formula  symmetry  case  method  remark  result  expt.
La2Re2O  Fd-3m  (100) surface  r2SCAN  -  surface energy 1.3 J/m2  -
Hf4Ge2N3  P-3m1  -  r2SCAN  -  volume 14 Å³/atom  -
GeTa2Te4  Pnnm  -  r2SCAN+rVV10  -  bulk modulus 62 GPa  -
Ni12Au7Ga4  C2/m  -  r2SCAN  -  bulk modulus 149 GPa  -
Y3Sc3Ni2  Pmc21  -  r2SCAN  -  density 4.58 g/cm³; energy above competing phases 39 meV/atom; cohesive energy 4.42 eV/atom; states at Fermi level 0.94 per eV per atom  -
ZrSnN2  P2/m  -  HSE06  -  energy of formation -0.7 eV/atom  -
Cu2O  P21/m  (20-1) surface  r2SCAN+U+rVV10  -  surface energy 0.9 J/m2  -
Fe2Co  I4/mmm  -  r2SCAN  -  volume 11 Å³/atom  -
Eu4ZrN4  C2/c  (010) surface  r2SCAN  -  surface energy 0.7 J/m2  -
BaCa8Y4Hf16Cu6Te12Se  P4/mmm  -  r2SCAN  -  volume 26 Å³/atom  -
ScHf3O6  Cmm2  -  r2SCAN  -  volume 11 Å³/atom  -
KAg23Ni7InF48  P-1  -  r2SCAN+U  the magnetic order is undecided  net moment 0.1 μB/atom  -
Mo3(OH)I5  C2/c  -  the single-layer tool (HSE06, on r2SCAN's structure)  -  band gap of a free layer in HSE06 2.79 eV  -
Ta2FeRu3Al2  P-4m2  (113) surface, NSP calculation  r2SCAN  -  surface energy 3.2 J/m2  -
Rb2CdO2  P21/c  -  r2SCAN  -  density 5.05 g/cm³; energy above competing phases 15 meV/atom; cohesive energy 2.88 eV/atom  -
cubic inverse perovskite Sr3SiO  -  -  HSE06  -  calculated band gap 0.2 eV  Sr3SiO (Pnma): optical gap = 0.84 eV (from a Tauc plot for a direct gap, at room temperature, by diffuse reflectance, on a pressed powder)